Compound & Symmetry & System & Method & Remark & Result & lab value \\
\hline
In2Si2O7 & C2/m & +1.5% biaxial strain in the (100) plane & LDA & - & lattice parameter along the a axis 6.489 Å; b 8.688 Å; unit-cell parameter c 4.775 Å; crystal density 5.040 g/cm^3; average nearest-neighbour interatomic distance 1.722 Å; distance from indium to the closest atom in its first coordination shell 2.106 Å & In2Si2O7 (C2/m): a = 6.626, b = 8.604, c = 4.707 Å (single crystal, 300 K, single-crystal X-ray diffraction, on the paper's own axes); unstrained In2Si2O7 (C2/m): density 5112 kg/m³, or 5.112 g/cm³ \\
TiSiC$_{2}$ & P3m1 & +2% biaxial strain in the (0001) plane & PBEsol & - & lattice parameter along the a axis 3.242 Å; unit-cell parameter c 10.44 Å; crystal density 3.494 g/cm^3; average nearest-neighbour interatomic distance 1.945 Å; distance from carbon to the closest atom in its first coordination shell 1.893 Å; first-shell C bond distance (max.) 2.070 Å & - \\
CdZnAsCl & R3m & at 1 GPa & PBEsol & - & lattice parameter along the a axis 4.111 Å; unit-cell parameter c 20.27 Å; crystal density 4.839 g/cm^3; average nearest-neighbour interatomic distance 2.489 Å & - \\
HgCr$_{2}$Al$_{2}$O$_{7}$ & C2/c & - & PBE+U & - & lattice parameter along the a axis 13.66 Å; b 9.203 Å; unit-cell parameter c 5.495 Å; angle β between the conventional lattice vectors a and c 104.7 ° & - \\
HfSiC2 & P63mc & -1.6% biaxial strain in the (0001) plane & PBEsol & - & lattice parameter along the a axis 3.288 Å; unit-cell parameter c 10.88 Å; crystal density 7.513 g/cm^3; average nearest-neighbour interatomic distance 1.939 Å; distance from hafnium to the closest atom in its first coordination shell 2.068 Å; first-shell Hf bond distance (max.) 2.230 Å & - \\
PdNiGeSi & Pm & - & PBE & - & lattice parameter along the a axis 5.662 Å; b 3.351 Å; unit-cell parameter c 6.060 Å; crystal density 7.679 g/cm^3; average nearest-neighbour interatomic distance 2.388 Å; angle β between the conventional lattice vectors a and c 90.53 ° & - \\
Ta$_{3}$NbTi$_{2}$C$_{6}$ & C2 & - & PBE & - & lattice parameter along the a axis 5.430 Å; b 9.401 Å; unit-cell parameter c 5.430 Å; crystal density 10.21 g/cm^3; average nearest-neighbour interatomic distance 2.196 Å; angle β between the conventional lattice vectors a and c 109.5 ° & - \\
CaAu$_{2}$Si$_{2}$ & I4/mmm & at 6 GPa & LDA & - & lattice parameter along the a axis 4.187 Å; unit-cell parameter c 9.806 Å; crystal density 9.469 g/cm^3; average nearest-neighbour interatomic distance 2.523 Å; average Au-site bond length (8 nearest neighbors) 2.720 Å & CaAu2Si2 (I4/mmm) at ambient pressure: a = 4.32, c = 10.02 Å (diffraction) \\
CuPt-ordered Ga2PAs & R3m & - & PBE & - & lattice parameter along the a axis 3.976 Å; unit-cell parameter c 19.49 Å; crystal density 4.579 g/cm^3; average nearest-neighbour interatomic distance 2.411 Å; distance from phosphorus to the closest atom in its first coordination shell 2.386 Å; first-shell P bond distance (max.) 2.419 Å & - \\
K$_{3}$S$_{2}$O & P3 & +1.6% biaxial strain in the (0001) plane & PBE & - & lattice parameter along the a axis 8.387 Å; unit-cell parameter c 5.472 Å; crystal density 1.967 g/cm^3; average nearest-neighbour interatomic distance 2.290 Å; distance from potassium to the closest atom in its first coordination shell 2.689 Å; first-shell K bond distance (max.) 2.765 Å & - \\
ZrSnSe4 & P-3m1 & +1% biaxial strain in the (0001) plane & r2SCAN+D3(BJ) & - & lattice parameter along the a axis 3.843 Å; unit-cell parameter c 12.31 Å; crystal density 5.543 g/cm^3; average nearest-neighbour interatomic distance 2.710 Å; distance from selenium to the closest atom in its first coordination shell 2.702 Å; first-shell Se bond distance (max.) 2.717 Å & - \\
CdSnPAs & R3m & -1.6% uniaxial strain along [0001] & PBEsol & - & lattice parameter along the a axis 4.266 Å; unit-cell parameter c 20.28 Å; crystal density 5.253 g/cm^3; average nearest-neighbour interatomic distance 2.557 Å; distance from phosphorus to the closest atom in its first coordination shell 2.583 Å; first-shell P bond distance (max.) 2.646 Å & - \\
Sr₄FeMoO₈ & No. 65 & - & PBE+U & - & lattice parameter along the a axis 5.563 Å; b 12.81 Å; unit-cell parameter c 5.631 Å & - \\
CoCu$_{9}$Al$_{2}$ & P-3m1 & at 2.5 GPa & PBEsol & - & lattice parameter along the a axis 4.030 Å; unit-cell parameter c 9.849 Å; crystal density 8.208 g/cm^3; average nearest-neighbour interatomic distance 2.437 Å; average Co-site bond length (8 nearest neighbors) 2.450 Å & - \\
Ba2CuTeSe6 & I4/m & at 0.5 GPa & r2SCAN & - & lattice parameter along the a axis 6.734 Å; unit-cell parameter c 12.53 Å; crystal density 5.492 g/cm^3; average nearest-neighbour interatomic distance 2.710 Å; distance from copper to the closest atom in its first coordination shell 2.385 Å; first-shell Cu bond distance (max.) 2.385 Å & - \\
BaPt$_{2}$S$_{3}$ & P4$_{1}$2$_{1}$2 & +1.6% biaxial strain in the (001) plane & PBE & - & lattice parameter along the a axis 6.977 Å; unit-cell parameter c 12.24 Å; crystal density 6.955 g/cm^3; average nearest-neighbour interatomic distance 2.474 Å; distance from platinum to the closest atom in its first coordination shell 2.319 Å; first-shell Pt bond distance (max.) 2.360 Å & unstrained BaPt2S3 (P41212): a = 6.765, c = 12.349 Å (diffraction) \\
Ba$_{3}$V$_{2}$Ge$_{4}$O$_{14}$ & C2 & - & PBE+U & - & lattice parameter along the a axis 15.13 Å; b 8.332 Å; unit-cell parameter c 5.434 Å; angle β between the conventional lattice vectors a and c 92.00 ° & - \\
SnPt$_{2}$S$_{3}$Se$_{3}$ & P3m1 & - & r2SCAN+D3(BJ) & - & lattice parameter along the a axis 3.664 Å; unit-cell parameter c 16.46 Å; crystal density 7.303 g/cm^3; average nearest-neighbour interatomic distance 2.510 Å; distance from tin to the closest atom in its first coordination shell 2.666 Å; first-shell Sn bond distance (max.) 2.670 Å & - \\
ordered Hf$_{0.5}$Zr$_{0.5}$N & P4/mmm & - & PBEsol & - & lattice parameter along the a axis 3.199 Å; unit-cell parameter c 4.520 Å; crystal density 10.69 g/cm^3; average nearest-neighbour interatomic distance 2.260 Å; distance from nitrogen to the closest atom in its first coordination shell 2.260 Å; first-shell N bond distance (max.) 2.262 Å & - \\
BaSrMn$_{2}$O$_{6}$ & P-6m2 & spins alternating (0001) planes & PBE & - & lattice parameter along the a axis 5.660 Å; unit-cell parameter c 4.805 Å; crystal density 5.366 g/cm^3; average nearest-neighbour interatomic distance 2.095 Å & - \\
Zr$_{2}$TaNbSi$_{4}$ & P2/m & +1% biaxial strain in the (100) plane & r2SCAN & - & lattice parameter along the a axis 6.376 Å; b 3.747 Å; unit-cell parameter c 6.523 Å; crystal density 6.439 g/cm^3; average nearest-neighbour interatomic distance 2.612 Å; distance from silicon to the closest atom in its first coordination shell 2.586 Å & - \\
MgZn$_{4}$SeTe$_{4}$ & Imm2 & +1.2% uniaxial strain along [001] & PBE & - & lattice parameter along the a axis 4.336 Å; b 4.338 Å; unit-cell parameter c 31.17 Å; crystal density 4.958 g/cm^3; average nearest-neighbour interatomic distance 2.649 Å; distance from magnesium to the closest atom in its first coordination shell 2.788 Å & - \\
c-zirconium oxide & - & - & PBE & - & lattice parameter along the a axis 5.118 Å; crystal density 6.104 g/cm^3; average nearest-neighbour interatomic distance 2.216 Å; distance from zirconium to the closest atom in its first coordination shell 2.216 Å; first-shell Zr bond distance (max.) 2.216 Å & a = 5.09 Å (cubic, high-temperature phase), density 5.9 g/cm³ (cubic, stabilised with CaO) \\
Sn$_{3}$PtSe$_{8}$ & C2/m & +1% biaxial strain in the (001) plane & rev-vdW-DF2 & - & lattice parameter along the a axis 11.89 Å; b 7.746 Å; unit-cell parameter c 6.618 Å; crystal density 6.447 g/cm^3; average nearest-neighbour interatomic distance 2.622 Å; distance from platinum to the closest atom in its first coordination shell 2.538 Å & - \\
NbMoS$_{2}$Se$_{2}$ & P3m1 & - & rev-vdW-DF2 & - & lattice parameter along the a axis 3.312 Å; unit-cell parameter c 25.04 Å; crystal density 5.737 g/cm^3; average nearest-neighbour interatomic distance 2.497 Å & - \\
Pb$_{2}$ZnSeTe$_{2}$ & P3m1 & at 3 GPa & LDA & - & lattice parameter along the a axis 4.160 Å; unit-cell parameter c 10.37 Å; crystal density 8.693 g/cm^3; average nearest-neighbour interatomic distance 2.896 Å & - \\
Sr$_{3}$MgNb$_{2}$O$_{9}$ (strontium magnesium niobate) & P-3m1 & - & PBE & - & lattice parameter along the a axis 5.705 Å; unit-cell parameter c 7.004 Å; crystal density 5.190 g/cm^3; average nearest-neighbour interatomic distance 2.145 Å; distance from strontium to the closest atom in its first coordination shell 2.840 Å; first-shell Sr bond distance (max.) 2.889 Å & a = 5.638, c = 6.92 Å (hexagonal perovskite, ceramic, 298 K), density 5.378 g/cm³ (hexagonal perovskite, ceramic, X-ray density) \\
SnReS$_{2}$Se$_{2}$ & P3m1 & -3% biaxial strain in the (0001) plane & r2SCAN+D3(BJ) & - & lattice parameter along the a axis 3.384 Å; unit-cell parameter c 24.95 Å; crystal density 7.072 g/cm^3; average nearest-neighbour interatomic distance 2.526 Å; distance from sulfur to the closest atom in its first coordination shell 2.395 Å; first-shell S bond distance (max.) 2.539 Å & - \\
ZnPb$_{4}$Se$_{5}$ & I-4m2 & - & PBEsol & - & lattice parameter along the a axis 4.432 Å; unit-cell parameter c 35.25 Å; crystal density 6.183 g/cm^3; average nearest-neighbour interatomic distance 2.798 Å & - \\
AuCuIn8 & C222 & -4.5% biaxial strain in the (001) plane & PBEsol & - & lattice parameter along the a axis 5.913 Å; b 11.39 Å; unit-cell parameter c 6.694 Å; crystal density 8.682 g/cm^3; average nearest-neighbour interatomic distance 2.714 Å; distance from copper to the closest atom in its first coordination shell 2.669 Å & - \\
tetragonal Ba-122 & I4/mmm & - & PBE & doubtful & lattice parameter along the a axis 3.964 Å; unit-cell parameter c 12.58 Å; crystal density 6.701 g/cm^3; average nearest-neighbour interatomic distance 2.538 Å & a = 3.96, c = 12.99 Å (tetragonal, 298 K) \\
PbSi$_{3}$C$_{2}$Ge$_{2}$ & P3m1 & at 12 GPa & PBE & - & lattice parameter along the a axis 3.097 Å; unit-cell parameter c 14.44 Å; crystal density 6.378 g/cm^3; average nearest-neighbour interatomic distance 2.119 Å; avg. 1NN shell distance (Pb site) 2.390 Å & - \\